Computed values

rock-salt CaS [Fm-3m, #225], +1.6% biaxial strain in the (001) plane by MACE-MPA-0 (machine-learned potential) => volume 24 A^3/atom; vs experiment: unstrained CaS (Fm-3m): volume = 23.03 Å³/atom (diffraction)
Ta2NbN3 [R32, #155], +3.6% biaxial strain in the (0001) plane by MACE-MPA-0 (machine-learned potential) => volume 11 A^3/atom
ordered Sn0.5Si0.5O2 [Cmmm, #65] by rigid-ion Morse (force field) => volume 10 A^3/atom
c-BN, -3% biaxial strain in the (110) plane by PET-MAD-S 1.6 (machine-learned potential) => volume 6 A^3/atom; vs experiment: unstrained BN (F-43m): volume = 5.91 Å³/atom (diffraction)